DFT results

PET-OMat-S (machine-learned potential) run on cubic ScAuGe (F4̄3m) finished: volume = 20.7 Å3/atom; vs observed: ScAuGe (P63mc): volume = 18.34 Å³/atom (diffraction)
PET-OMAD-S (machine-learned potential) run on rhombohedral Ba₂AuAs (R3̄m) finished: volume = 36.0 Å3/atom
rVV10 run on trigonal H₂AsPZrO₆ (P3) finished: volume = 12.9 Å3/atom
LDA run on trigonal In₂NAs (P3m1), +3% isotropic strain within the (101̄0) plane finished: volume = 21.5 Å3/atom